Task: estimate the r2SCAN+D4 result for monoclinic P4S9 (tetraphosphorus nonasulfide) in P2_1/m, monoclinic (spin-paired calculation).
Answer: volume 27.4 Å³ per atom
In experiments on P4S9 (P21/c), the volume is 25.03 Å³/atom (diffraction).

Task: estimate the r2SCAN meta-GGA result for Cr2AlC MAX phase in P63/mmc.
Answer: net magnetic moment 0.00 μB per atom